At the DFT (r2SCAN) level, NiPt in P2/m shows a formation energy of -0.10 eV per atom. When NiPt (P4/mmm) is measured, the formation enthalpy is -0.096 eV/atom (298 K, calorimetry).
According to DFT (r2SCAN), the AcPd2As2 (102) surface in I4/mmm has a surface energy of 0.82 J/m².
At the DFT (r2SCAN) level, Mn2Co3Si in Cmmm shows a volume of 11.2 Å³ per atom.
At the DFT (r2SCAN) level, the CaB3N (001) surface in P4/mbm shows a work function of 3.40 eV.
According to optB86b-vdW, Cs2LiAlAs2 in Cmce has a volume of 28.2 Å³ per atom.
At the BEEF-vdW against the same mixture level, Bi2S in P-3m1 (compare: mixture) (remark: relaxed again to a c axis 7% longer than its try's) shows an energy in BEEF-vdW above the mixture of its competing phases of 40 meV per atom.
According to r2SCAN+rVV10, Li8Ge2TeSe7 in Pm has a bulk modulus of 24 GPa.
At the DFT (r2SCAN) level, NaTi2(AsO4)3 in R-3c shows a calculated band gap of 3.00 eV.